tetragonal Rh$_{5}$Fe$_{3}$ in P4/mmm / PET-OMat-S (machine-learned potential) / bulk modulus 78 GPa
orthorhombic Mn$_{2}$B$_{3}$ in Cmcm, FM / GGA-PBEsol / bulk modulus 285 GPa
orthorhombic NiPdCo$_{2}$Mn$_{4}$ in Amm2 / PET-OMat-S (machine-learned potential) / bulk modulus 166 GPa
Sc2Ag2Cu2MgIn in P-4m2 / GGA-PBEsol / bulk modulus 95 GPa
tetragonal Ga$_{3}$Co$_{4}$W in P4/mmm / PET-OMat-S (machine-learned potential) / bulk modulus 195 GPa
orthorhombic Li$_{2}$MgSiS$_{4}$ in Aem2 / PET-MAD-S 1.6 (machine-learned potential) / bulk modulus 36 GPa
tetragonal Co$_{4}$WTa$_{5}$ in P4/mmm / HSE06 / bulk modulus 243 GPa
AgBC4N4 in P-43m / HSE06 / bulk modulus 33 GPa
hexagonal KHF$_{2}$ in P6$_{3}$/mmc / Hartree-Fock / bulk modulus 21 GPa [experimental value: KHF2 (I4/mcm): bulk modulus 25.1 GPa (powder)]
monoclinic Al$_{2}$InP$_{2}$Sb in Cm / r²SCAN / bulk modulus 70 GPa
rhombohedral ZnCd$_{3}$STe$_{3}$ in R3m / PET-OMat-S (machine-learned potential) / bulk modulus 40 GPa
rhombohedral Ba$_{2}$InKBr$_{6}$ in R3 / PET-OMAD-S (machine-learned potential) / bulk modulus 14 GPa